DFT results

MgPd2Ga (Fm-3m) | r²SCAN | phonon-limited resistivity at 300 K along the most conductive direction (r2SCAN) 9.34 μΩ-cm | resistivity anisotropy ρ_max/ρ_min (r2SCAN) 1 | Ziman resistivity ρe-ph at T = 77 K 1.95 μΩ-cm | temperature coefficient of the phonon-limited resistivity at 300 K in r2SCAN 0.35 % per K | τ_Drude (300 K, r2SCAN) 8.6 fs | unscreened plasma frequency ωp from the r²SCAN functional 7.80 eV
rhombohedral LuBi2ScO6 (No. 146) | HSE | calculated electronic band gap 4.23 eV
trigonal vanadium disulfide (No. 164) | GGA-PBEsol | E_f -0.95 eV per atom
orthorhombic calcium diantimonide (No. 63) | GGA-PBEsol | average volume per atom 27.1 Å3/atom
orthorhombic La2NIBr2 (No. 46) | r²SCAN | E_f -2.09 eV per atom
orthorhombic ThOsZn (No. 74) | r2SCAN+rVV10 | calculated electronic band gap 0.00 eV
trigonal Pb3SnSe3I2 (No. 156) | r2SCAN with spin-orbit coupling | r2SCAN+SOC band gap 0.43 eV
2H-lead(II) iodide (No. 164), temperature: 300, bands: hse06, carriers: electrons, doping: 19 | strained cells' levels (r2SCAN, without spin-orbit coupling) | CBM deformation potential E_def 2.9 eV
hexagonal Ar3Hg (No. 194) | HSE | calculated smallest direct gap 3.71 eV
L10 TiIr | r²SCAN | ρ_calc 13.41 g cm⁻³ | decomposition energy (negative if stable) 24 meV/atom | E_coh per atom 6.84 eV per atom | N(EF) 0.93 per eV per atom
rhombohedral Nb2BS2 (No. 166) | r2SCAN+D3 | ρ_calc 5.44 g cm⁻³ | N(EF) 0.552 per eV per atom
Li2CaHg (Fm-3m) | r2SCAN+rVV10, from the optical spectrum | plasma frequency ωp of the free electrons 4.82 eV
tetragonal PtZnSi (No. 129) | r²SCAN | average volume per atom 16.4 Å3/atom
AcH2 (Fm-3m) | GGA-PBEsol | phonon-limited temperature coefficient of resistivity α (300 K) 0.40 % per K
tetragonal NaMgP (No. 129) | r2SCAN+rVV10 | Fröhlich αh 2.32 | Eb of the large hole polaron 70.1 meV | mode-averaged longitudinal polar-optical phonon energy 29 meV | total (electronic + ionic) dielectric constant used for polaron modeling 15.3
ZrCl4 (I41/amd) | r2SCAN+D4 | magnetic moment per atom 0.00 μB per atom
rhombohedral PbHgO3 (No. 161) | r²SCAN | E_f -0.71 eV per atom
tetragonal Be2SbI (No. 122) | r²SCAN | r2SCAN electronic dielectric constant 7.13
cubic La2RhIn (No. 225) | r2SCAN+rVV10 | magnetic moment per atom 0.00 μB per atom
monoclinic zirconium dioxide (No. 11) | r2SCAN+rVV10 | average volume per atom 11.7 Å3/atom; vs measured: ZrO2 (P21/c): volume 11.72 Å³/atom (diffraction)
trigonal cadmium metaarsenate (No. 162) | r2SCAN with independent particles and HSE06's gap, at long wavelengths | Δn(ω→0) in the IPA 0.050 | static refractive index in the independent-particle approximation 1.90
rhombohedral LuMgPd2 (No. 166) | r²SCAN | magnetic moment per atom 0.00 μB per atom
Sb4O5Br2 (P21/c) | r2SCAN+rVV10 | ρ_calc 5.34 g cm⁻³ | decomposition energy (negative if stable) -7 meV/atom | E_coh per atom 3.88 eV per atom
K2Na(BF4)3 (P213) | r2SCAN+rVV10 (remark: without LO-TO splitting) | ω_max(Γ) 1148 cm^-1
hexagonal KMoO3F (No. 187) | HSE | calculated electronic band gap 5.41 eV
triclinic LiBr3·2H2O (No. 1) | r2SCAN+rVV10 | E_f -0.98 eV per atom
PbSb2O6-type SrSb2O6 (P-31m) | r²SCAN | ρ_calc 5.42 g cm⁻³ | decomposition energy (negative if stable) -104 meV/atom | E_coh per atom 4.74 eV per atom
rhombohedral TlAcTe2 (No. 166) | r2SCAN+rVV10 | calculated electronic band gap 1.49 eV
cubic Cu3Be4As (No. 229) | r²SCAN | E_f 0.11 eV per atom
tetragonal Cs3HgCl5 (No. 140) | r²SCAN | E_f -1.81 eV per atom
CaRh2As2 (I4/mmm) | GGA-PBEsol | E_f -0.78 eV per atom
K3TlF4 (Pm-3m) | DFT-LDA | calculated electronic band gap 3.24 eV